Simulation summary

Sr3V2O8 [R-3m], -1.5% uniaxial strain along [1-100] by HSE06+BSE → binding energy E_b of the lowest-energy direct exciton 1.910 eV, excitation energy of the lowest-lying bright excitonic state 3.927 eV, 589 nm refractive index with excitonic contributions included 2.028
CaSF [C2/m] by HSEsol+SOC → frequency of the lowest Γ-point optical mode (negative values denote imaginary frequencies) 100.9 cm⁻¹
Zr3Se [Cmcm], +4.5% uniaxial strain along [010], other dimensions held by PBEsol → DOS within ~0.2 eV of E_F 0.770 states/eV per atom, elastic strain energy 22.51 meV/atom, longitudinal stress in uniaxial tension (+) or compression (−) 7.325 GPa
Mo3RuIrPt [Amm2], at 4 GPa by revTPSS → DOS within ~0.4 eV of E_F 0.778 states/eV per atom
VNbO4 [Cmm2], spins parallel by LDA+U (remark: doubtful: the cell isn't fully relaxed) → computed band-gap energy 0.00 eV
Cd5SeTe4 [I-4], +4.5% shear strain between [110] and [001] by r2SCAN → harmonic average of the effective mass of holes over crystal directions 0.229 m0, elastic strain energy 4.402 meV/atom, shear stress τ 0.919 GPa
Ag2CdSnSSe3 [Amm2] by PBEsol → DOS within ~0.4 eV of E_F 0.307 states/eV per atom, total energy with respect to the Cm-ordered phase 51.65 meV/atom
C3H20Cl2N2O5Pt [P-1], at 1.5 GPa by r2SCAN+D3(BJ) → computed lowest direct band-gap energy E_dir 2.381 eV
langasite-type La3Ga5SnO14, -1% biaxial strain in the (0001) plane by r2SCAN → V/N 13.2 Å³ per atom [observed: unstrained La3Ga5SnO14 (P321): volume = 13.19 Å³/atom (diffraction)]
Ni2Pd4Ge3 [Amm2], +2% biaxial strain in the (001) plane by optB88-vdW → DOS within ~0.2 eV of E_F 0.326 states/eV per atom
Pb2Mg4SSe5 [P3m1] by PET-OMat-S (machine-learned potential) → V/N 30.0 Å³ per atom
shandite-type Co3Sn2S2 by PBEsol (remark: doubtful: the smearing may have much effect on the result) → magnetic moment 0.13 μB/atom [observed: saturation moment per atom = 0.1329 μB (shandite, magnetometry)]
Au4MnGa [Cmmm] by PBEsol → v_L (polycrystal) 3.409 km s⁻¹, speed of sound (shear waves, polycrystal) 1.258 km s⁻¹, Debye temperature (elastic) 168.2 K
Ag2ZnSnS3Te [Cm], +4.5% shear strain between [100] and [010] by SG4 → elastic strain energy 1.173 meV/atom, shear stress τ 0.347 GPa
Al3NiS6 [R-3], on the lattice of V3NiS6 by HSE06 → max. atomic spin moment m_s 1.281 μB
tetragonal InTe by HSE06 → computed lowest direct band-gap energy E_dir 0.353 eV [observed: band gap = 0.4 eV (tetragonal TlSe-type, 77 K, scanning tunnelling spectroscopy)]